Computed values

| Formula | Space group | Case | Theory | Cell volume per atom [Å³ per atom] | expt. |
|---|---|---|---|---|---|
| ε-FeSi-type nickel monosilicide | - | +2% biaxial strain in the (001) plane | PET-OMat-S (machine-learned potential) | 11.6 | unstrained NiSi (Pnma): volume 12.10 Å³/atom (diffraction) |
| rhombohedral InLaSeTe | No. 160 | - | MACE-MPA-0 (machine-learned potential) | 35.3 | - |